Computed values

Formula  Space group  System  Theory  Remark  Result  expt.
MgCdHgS3  P3m1  -  DFT-r2SCAN  -  cell parameter a 4.124 Å; unit-cell edge length c 10.06 Å  -
NaLi7HfO6  P1  -  SevenNet-0 (machine-learned potential)  -  atomic volume 9.8 A^3/atom  -
BaSrTiSnO6(100) surface  I-4  11.3 Å thick film  PBEsol+U  -  calculated Eg (direct) 2.545 eV  -
CsCl-type RuSi(110) surface  Pm-3m  8.3 Å thick film  DFT-PBE  -  average nearest-neighbor distance 2.494 Å; separation of the film's two opposite outermost atomic planes 6.280 Å; separation of the closest pair of atoms 2.445 Å  -
Sr3CaPb12  Im-3m  -  DFT-r2SCAN  doubtful  near-Fermi-level density of states (DOS, window half-width ≈ 0.4 eV) 0.434 states/eV per atom  -
Mg2GeSiN4  Pc  -  DFT-PBEsol  -  B0 168 GPa  -
brucite H2MgO2  P-3m1  -  HSE06@PBE  -  calculated electronic band gap 6.35 eV  -
In2PSb(11-20) surface  R3m  6.7 Å thick film  PET-OMat-S (machine-learned potential)  -  surface energy per unit area 0.40 J/m2  -
ZrSiO4(100) surface  I-4m2  5.6 Å thick film  HSE06@PBE  -  calculated electronic band gap 4.99 eV  bulk ZrSiO4 (I41/amd): band gap = 7.1 eV (estimate from synchrotron-excited luminescence spectra)
TaNbAl6  C2/m  neutral v_Al (next to 8 Al, 3 Nb and 1 Ta), 24-atom simulation cell, with respect to the elemental phases  PET-OMat-S (machine-learned potential)  -  formation energy 2.20 eV  -
Co3NiSi8  Pm-3m  neutral Ni_Si, 24-atom simulation cell, with respect to the elemental phases  DFT-PBE  -  formation energy 1.02 eV  -
K4Li2AsP  Amm2  -  DFT-PBE  -  B0 17 GPa  -